When titanium molybdenum phosphide (TiMoP2) (P6_3/mmc) is calculated with DFT-LDA, the average volume per atom is 14.2 A^3/atom.

We ran r2SCAN+rVV10 on BNH5Cl (Cmc2_1) and found that its onset energy of strong light absorption (abs. coeff. 10/μm) is 7.114 eV, its R at 589 nm is 6.255 %, its refractive index at a wavelength of 589 nm is 1.667, its k (589 nm) is 0.000, its refractive index at a wavelength of 193 nm is 1.985 and its k (193 nm) is 0.008.

We ran PET-OMat-S (machine-learned potential) on Fe5Ge (P-3m1) and found that its minimum optical phonon frequency ω_min at the Γ point (imaginary modes negative) is 146.1 1/cm.

We ran r2SCAN meta-GGA on intermetallic Ti6PtIn (Pm-3) and found that its enthalpy of formation is -0.42 eV atom⁻¹.

When NiAgCu5 (R3m) is calculated with SevenNet-l3i5 (machine-learned potential), the stiffness matrix element C44 is 30.93 GPa, the polycrystalline Poisson's ratio ν (Hill average) is 0.377, the polycrystalline longitudinal sound velocity is 4.511 km s⁻¹, the polycrystalline transverse sound velocity is 2.007 km s⁻¹ and the Debye characteristic temperature from elastic data is 288.9 K.

When intermetallic CuAuSn6 (R-3) is calculated with HSE06 hybrid DFT, the average volume per atom is 24.4 A^3/atom.

When barium orthovanadate (R-3m) (+2% biaxial strain in the (0001) plane) is calculated with AM05, the calculated lowest direct band-gap energy E_dir is 3.954 eV. In experiments on unstrained Ba3V2O8 (rhombohedral, R-3m), the optical gap is 4.0 eV (fundamental absorption boundary, optical absorption).

We ran DFT (PBEsol) on copper thiochromite (C2/m) (remark: not the ground state) and found that its average volume per atom is 14.4 A^3/atom. When CuCr2S4 (Fd-3m) is measured, the volume is 16.88 Å³/atom (diffraction).

When intermetallic Nb5MoCo4 (P4/mmm) is calculated with SevenNet-l3i5 (machine-learned potential) (remark: without LO-TO splitting), the highest-frequency Γ mode without LO–TO splitting is 230 1/cm.

When Li2SiSe3 (Cmc2_1) is calculated with HSE06 hybrid DFT, the enthalpy of formation is -0.99 eV atom⁻¹.

We ran TM on LiLa2AuO2S2 (P-4m2) and found that its enthalpy of formation is -2.28 eV atom⁻¹.

We ran rVV10 on C6H12N2S4 (P-1) (at 4 GPa) and found that its average volume per atom is 9.2 A^3/atom.

We ran DFT (PBEsol) on MnBa2SeO6 (P4/mmm) (on the lattice of Ba2MnTeO6) and found that its net spin moment is 0.32 μB/atom.

When Fr2NaLiSe2 (P-4m2) is calculated with HSE06 hybrid DFT, the calculated band gap is 2.67 eV.

We ran GFN1-xTB (tight binding) on In5P2As2Sb (C2) and found that its Debye characteristic temperature from elastic data is 189.9 K.

We ran HSE06 hybrid DFT on ordered AlP0.2Sb0.8 (I-4) (at 4.5 GPa) and found that its relative volume variation is -6.129 %.

We ran HSE06 hybrid DFT on Hf4Ni3Zn (P4/mmm) and found that its enthalpy of formation is -0.29 eV atom⁻¹.

We ran GFN1-xTB (tight binding) on intermetallic Pd7Cd (Fm-3m) (-1.2% biaxial strain in the (110) plane) and found that its strain energy is 1.104 meV atom⁻¹ and its average in-plane stress (σxx + σyy)/2 (tensile > 0) is -1.345 GPa.

When Sr2ZrTaO6 (Fm-3m) (-1.5% uniaxial strain along [110]) is calculated with r2SCAN meta-GGA, the calculated band gap is 0.00 eV.

When SnIBr2 (C2/m) (-3% biaxial strain in the (001) plane, other dimensions held) is calculated with r2SCAN+D3(BJ), the strain energy is 5.678 meV atom⁻¹ and the average in-plane stress (σxx + σyy)/2 (tensile > 0) is -0.757 GPa.

When ordered Hg0.5Zn0.5S0.5Se0.5 (Cm) is calculated with N12, the calculated lowest direct band-gap energy E_dir is 0.340 eV.

When ZnCd2Se2Te (P3m1) is calculated with Stillinger-Weber (force field), the average volume per atom is 27.9 A^3/atom.

We ran HSE06 hybrid DFT on silver carbide (Ag3C) (P6_322) (on the lattice of Pd3C) and found that its calculated band gap is 0.00 eV.

When intermetallic NpSn3 (Pm-3m) is calculated with HSE06 hybrid DFT, the average volume per atom is 26.1 A^3/atom. As measured, NpSn3 (Pm-3m) has a volume of 24.77 Å³/atom (diffraction).